[r²SCAN] orthorhombic F6 Hf1 Pb1 (Cmme, #67): mass per unit volume = 7.42 g/cm^3, signed distance to the hull of all other phases (positive above) = -14 meV atom⁻¹, E_coh per atom = 5.35 eV/atom
[HSE] orthorhombic As1 Cs1 Mn4 Te3 (Amm2, #38): calculated minimum vertical gap between the valence and conduction bands = 2.06 eV, calculated energy gap including spin-orbit interaction = 2.04 eV
[DD-RSH-CAM with spin-orbit coupling] defect chalcopyrite CdGa₂Se₄ (I-4, #82): calculated E_gap = 2.8 eV; vs experiment: band gap 2.43 eV
[r2SCAN+U] monoclinic Hf2 O5 Ti1 (P2₁/c, #14): calculated E_gap = 1.1 eV
[r2SCAN+U] V2MoO6 (Cm): stabilisation energy of non-collinear magnetic order at fixed crystal structure = 0.0 meV per magnetic atom, energy gain of noncollinear order over the lowest collinear state = 0.0 meV per magnetic atom, E(lowest coplanar or collinear) − E(noncoplanar) = 0.0 meV per magnetic atom
[r2SCAN+rVV10] monoclinic Ni1 Pt1 S2 (C2/m, #12): formation energy from the elements = -0.3 eV/atom
[BEEF-vdW] triclinic Li3 Te2 (P-1, #2), compare: mixture: BEEF-vdW formation energy = -0.888 eV/atom, σ(ΔEf) over the BEEF-vdW ensemble = 0.095 eV/atom, ensemble error estimate for the energy with respect to the mixture of competing phases = 5 meV atom⁻¹, share of ensemble functionals that energetically favor it over the mixture of competing phases = 0.00 %
[r²SCAN] orthorhombic Ca1 N2 Sn1 Zn1 (Pbca, #61): net magnetic moment μ = 0.0 μB per atom
[r2SCAN+rVV10] orthorhombic As2 Cd1 Sn2 (F222, #22): mass per unit volume = 5.66 g/cm^3, signed distance to the hull of all other phases (positive above) = 28 meV atom⁻¹, E_coh per atom = 2.99 eV/atom, DOS at EF = 0.01 per eV per atom
[r2SCAN+rVV10] orthorhombic Mo1 O4 Sb1 (Pna2₁, #33): mass per unit volume = 5.98 g/cm^3, signed distance to the hull of all other phases (positive above) = 19 meV atom⁻¹, E_coh per atom = 5.21 eV/atom, DOS at EF = 0.23 per eV per atom
[GGA-PBEsol] antifluorite Rh₂P (110): surface energy = 2.0 J/m²
[r²SCAN] rhombohedral Na2 O6 Ru1 Sb1 (01-18) (R-3, #148): surface energy = 0.8 J/m²
[r2SCAN+U fit to orders, Monte Carlo] Nd2CoMnO6 (P21/c), transition: Curie: Curie temperature from exchange parameters fitted to energies of magnetic configurations = 212 K
[r²SCAN] YAl3N4 (I-42m): formation energy from the elements = -1.5 eV/atom
[r²SCAN] cubic Al12 Nb1 (Im-3, #204): net magnetic moment μ = 0.0 μB per atom
[r²SCAN] anti-Ruddlesden-Popper Ca₄P₂O: r2SCAN high-frequency relative permittivity = 6.49
[r²SCAN] triclinic Ag4 Cd1 Fe2 O8 Sn1 (P1, #1): calculated E_gap = 0.2 eV
[HSE] monoclinic La1 Mo1 N3 (C2/c, #15): calculated E_gap = 3.1 eV
[r²SCAN] orthorhombic Fe2 Ga1 Sm6 (110) (Immm, #71): surface energy = 0.9 J/m²
[r2SCAN+U] monoclinic B1 Mn1 O3 (C2/c, #15): mean atomic volume = 9 Å³/atom
[r²SCAN] orthorhombic As2 Ba1 Ti1 (Cmce, #64): net magnetic moment μ = 0.0 μB per atom
[r2SCAN+D4] orthorhombic Au1 Bi1 Li2 (Pnma, #62): calculated E_gap = 0.0 eV
[r²SCAN] tetragonal Al4 Co2 Ir1 (P4/mmm, #123): formation energy from the elements = -0.6 eV/atom
[r²SCAN] trigonal Ag4 Ca1 O3 (P-3m1, #164): mass per unit volume = 7.54 g/cm^3, signed distance to the hull of all other phases (positive above) = 100 meV atom⁻¹, E_coh per atom = 3.59 eV/atom, DOS at EF = 0.39 per eV per atom
[r²SCAN] triclinic Bi1 Se5 Sr2 Y1 (P-1, #2): mean atomic volume = 31 Å³/atom
[r2SCANh] trigonal S1 Se1 Zr1 (P3m1, #156): formation energy from the elements = -1.7 eV/atom
[r²SCAN] orthorhombic Ag1 Nb1 O4 Pd1 (Ama2, #40), NSP calculation: mean atomic volume = 13 Å³/atom
[r2SCAN+U] triclinic F5 Fe1 Mn1 (P-1, #2): G-modulus = 31 GPa, Young's modulus = 80 GPa
[HSE] aragonite-type LaBO₃: formation energy from the elements = -3.2 eV/atom
[r²SCAN] RbLi(NO3)2 (R-3), (11-26) surface: surface energy = 0.2 J/m²
[r²SCAN] triclinic Bi2 Ru2 Si1 Sr1 (P1, #1): net magnetic moment μ = 0.0 μB per atom
[r²SCAN] triclinic Au3 F4 Ir1 O1 (P-1, #2): mean atomic volume = 15 Å³/atom